Computed values

Hf3Pt12Zn (P4/mmm) was studied in r²SCAN, where its unscreened plasma energy of free electrons equals 2.95 eV, its least unscreened plasma energy over polarisations equals 2.47 eV, its sunlight absorbed by an opaque piece equals 44 %, its daylight through a 10 nm film equals 12 %, its width of hyperbolic range equals 0.00 eV and its mean interband ε2 from 800 to 2500 nm equals 21.

Within r²SCAN, KNaS (Pnma) is found to have an elastic constant (C11) of 49.6 GPa, an elastic constant (C12) of 16.1 GPa, an elastic constant (C13) of 15.0 GPa, an elastic constant (C22) of 52.6 GPa, an elastic constant (C23) of 22.9 GPa and an elastic constant (C33) of 40.1 GPa.

Within r²SCAN, SrPdGaGe2 (I-4m2) is found to have a mean Bader charge (Sr) of 1.38 e, a mean Bader charge (Pd) of -0.64 e, a mean Bader charge (Ga) of 0.20 e and a mean Bader charge (Ge) of -0.47 e.

Within r2SCAN+rVV10, Sr4SbI5 (C2/m) is found to have an elastic constant (C44) of 14.6 GPa, an elastic constant (C55) of 6.2 GPa, an elastic constant (C66) of 8.6 GPa, an elastic constant (C15) of 2.9 GPa, an elastic constant (C25) of -1.9 GPa and an elastic constant (C35) of -3.7 GPa.

IrIn3F (Cmmm) was studied in r2SCAN+rVV10, where its interband ε2 (3 eV) equals 5.9 and its interband ε2 (5 eV) equals 6.4.

Within r²SCAN, ZrGeAs (P4/nmm) is found to have a mean interband ε2 from 800 to 2500 nm of 18.

Within r²SCAN, Sc4RuZn3 (P4/mmm) is found to have a mean Bader basin volume (Sc) of 11.7 Å³, a mean Bader basin volume (Ru) of 25.2 Å³ and a mean Bader basin volume (Zn) of 24.0 Å³.

Within r²SCAN, Ir4InSn6 (I-42m) is found to have a formation energy of -0.22 eV/atom.

PbCrTcO6 (P312) was studied in r2SCAN shifted to the HSE06 gap, where its calculated onset above band gap equals 0.27 eV, its onset of direct absorption at 10 per μm equals 1.12 eV and its efficiency of an ideal solar cell 0.5 μm thick by direct absorption equals 13.1 %.

ordered Hf0.75Zr0.25 (Imm2) was studied in r²SCAN, where its states at Fermi level with spin-orbit coupling equals 0.67 per eV per atom and its cohesive energy with spin-orbit coupling equals 5.91 eV/atom.

Within r²SCAN, MgCoGa3 (Pnma) is found to have a volume of 15.9 Å³/atom.

Na3Cr3VSe8 (R-3m) was studied in r²SCAN, where its mean Bader basin volume (Na) equals 9.6 Å³, its mean Bader basin volume (Cr) equals 10.7 Å³, its mean Bader basin volume (V) equals 10.2 Å³ and its mean Bader basin volume (Se) equals 31.8 Å³.

Within r2SCAN shifted to the HSE06 gap, LiScOSe (I-4m2) is found to have a refractive index at 589 nm (across c) of 2.41 and a refractive index at 589 nm (along c) of 2.37.

Within r²SCAN, ordered Rb0.5K1.5O (P-4m2) is found to have an electrons per atom (filled shells, Rb 4p) of 6.0, a band centre from the valence band top (filled shells, Rb 4p) of -10.82 eV, an electrons per atom (filled shells, K 3p) of 6.0, a band centre from the valence band top (filled shells, K 3p) of -13.66 eV, an electrons per atom (filled shells, O 2p) of 5.4 and a band centre from the valence band top (filled shells, O 2p) of -0.38 eV.

Within r²SCAN, KEu2CuS6 (Fddd) is found to have a bulk modulus of 26 GPa.

Th2Ru6C5 (P4/mbm) was studied in r²SCAN, where its electrons per atom (filled shells, C 2p) equals 3.1 and its band centre from the Fermi level (filled shells, C 2p) equals -5.31 eV.

Y3MgIr2 (P4/mmm) was studied in r²SCAN, where its electrons per atom (filled shells, Y 4d) equals 2.2, its band centre from the Fermi level (filled shells, Y 4d) equals -2.40 eV, its electrons per atom (filled shells, Ir 5d) equals 8.1 and its band centre from the Fermi level (filled shells, Ir 5d) equals -2.56 eV.

Within HSE06, CsTlTcF6 (P42nm) is found to have a calculated band gap of 4.38 eV.

Within r2SCAN+rVV10, Sr8P5I (I-4) is found to have an energy above hull of 0.0 meV/atom, a cohesive energy of 3.88 eV/atom, a density of 3.99 g/cm³ and a formation energy with spin-orbit coupling of -1.397 eV/atom.

K3Yb(SO4)3 (Cc) was studied in r²SCAN, where its elastic constant (C44) equals 26.3 GPa, its elastic constant (C55) equals 20.7 GPa, its elastic constant (C66) equals 18.2 GPa, its elastic constant (C15) equals 2.1 GPa, its elastic constant (C25) equals -0.4 GPa and its elastic constant (C35) equals 3.8 GPa.

Within r²SCAN, FrIn(SeO4)2 (P-3) is found to have a mean Bader basin volume (Fr) of 41.9 Å³, a mean Bader basin volume (In) of 11.4 Å³, a mean Bader basin volume (Se) of 8.5 Å³ and a mean Bader basin volume (O) of 17.1 Å³.

ferrous selenide (P2/c) was studied in r2SCAN+rVV10, where its volume equals 21.0 Å³/atom. In experiments on FeSe (P4/nmm), the volume is 19.66 Å³/atom (295 K, diffraction).

Cs3SmEr2S6 (C2/m) was studied in r2SCAN+rVV10 (remark: 4f levels left out), where its calculated least direct gap equals 2.71 eV.

SrCaAu (I4mm) was studied in r²SCAN, where its colour CIELAB (L*) equals 89, its colour CIELAB (a*) equals -8, its colour CIELAB (b*) equals 24 and its colour CIELAB (C*) equals 26.

NiB2O4 (I-42d) was studied in r2SCAN+U, where its mean Bader basin volume (Ni) equals 12.0 Å³, its mean Bader basin volume (B) equals 1.1 Å³ and its mean Bader basin volume (O) equals 12.1 Å³.

Within r²SCAN, Sc8IrGa3 (P63mc) is found to have an electrons per atom (filled shells, Ga 4p) of 2.9 and a band centre from the Fermi level (filled shells, Ga 4p) of -1.90 eV.

Within r²SCAN, Tl2CuPdF6 (I4/mmm) is found to have an electron mass (in the ab plane) of 1.5 m_e and an electron mass (along c) of 2.6 m_e.

BiI3 (P-31m) was studied in r2SCAN+rVV10, where its mean Bader charge (Bi) equals 1.19 e and its mean Bader charge (I) equals -0.40 e.

ordered TlI0.2Br0.8 (I4/mmm) was studied in r2SCAN+rVV10, where its mean Bader charge (Tl) equals 0.65 e, its mean Bader charge (I) equals -0.56 e and its mean Bader charge (Br) equals -0.68 e.

Within r²SCAN, Y4CuZn2Ga (R-3m) is found to have a mean Bader charge (Y) of 1.50 e, a mean Bader charge (Cu) of -1.61 e, a mean Bader charge (Zn) of -1.37 e and a mean Bader charge (Ga) of -1.67 e.

Within r2SCAN+rVV10, CsSn5Cl11 (C2/m) is found to have an electrons per atom (filled shells, Cs 5p) of 6.0, a band centre from the valence band top (filled shells, Cs 5p) of -7.61 eV, an electrons per atom (filled shells, Sn 5s) of 1.9, a band centre from the valence band top (filled shells, Sn 5s) of -4.68 eV, an electrons per atom (filled shells, Sn 5p) of 1.4 and an electrons per atom (filled shells, Cl 3p) of 5.5.

WCoPt2 (I4/mmm) was studied in r²SCAN, where its interband ε2 (0.5 eV) equals 59, its interband ε2 (0.75 eV) equals 48, its interband ε2 (1 eV) equals 44, its interband ε2 (1.25 eV) equals 37, its interband ε2 (1.5 eV) equals 31 and its interband ε2 (2 eV) equals 30.